First-principles data

Crystal & Space group & Case & Functional & Remark & Result & experiment \\
\hline
SnGe5S6 & P2/m & - & DFT (r2SCAN) & - & volume per atom 20.4 Å^3/atom & - \\
C4F6 & R-3m & at a pressure of 4.5 GPa & DFT (LDA) & - & volume per atom 10.1 Å^3/atom & - \\
GaIn2Sb3 & C2/m & - & DFT-PBEsol & - & formation energy 0.00 eV per atom & - \\
Sn2Nb2S7Se & P3m1 & - & r2SCAN+rVV10 & - & cell parameter a 3.541 angstrom; length of lattice vector c 23.92 angstrom; crystal density 4.647 g cm⁻³; avg. NN distance rNN 2.532 angstrom & - \\
BaCsP & F-43m & - & DFT (LDA) & - & elastic stiffness constant C44 3.57 GPa; Hill-averaged Poisson ratio 0.383; longitudinal wave velocity of the polycrystalline aggregate 2.755 km/s; aggregate shear-wave velocity VS 1.200 km/s; θD from the mean sound velocity 120.1 K & - \\
CsCl-type CuPd & - & - & mBEEF & doubtful: it includes the strain energy of another functional's geometry & formation energy -0.13 eV per atom & formation enthalpy -25.3 kJ/mol \\
SnRh2Ba & P63/mmc & (10-10) biaxial strain, ε = -3% & DFT-PBEsol & doubtful: the cell may not be fully relaxed & volume per atom 23.4 Å^3/atom & - \\
AlCuLa & P-6m2 & - & rev-vdW-DF2 & - & formation energy -0.33 eV per atom & - \\
Ti2LaBaO6 & P4/mmm & - & SevenNet-l3i5 (machine-learned potential) & without LO-TO splitting & top zone-centre optical mode 574 1/cm & - \\
Ni6VTa & Pmm2 & - & SOGGA & - & volume per atom 11.3 Å^3/atom & - \\
CdP2 & Pna21 & - & MACE-MPA-0 (machine-learned potential) & - & volume per atom 23.6 Å^3/atom & volume 23.07 Å³/atom (diffraction) \\
HfPd2Al & P63/mmc & - & PBEsol+DMFT & - & theoretical energy gap 0.00 eV & HfPd2Al (L2_1, Fm-3m): band gap 0 eV (a metal, no gap) \\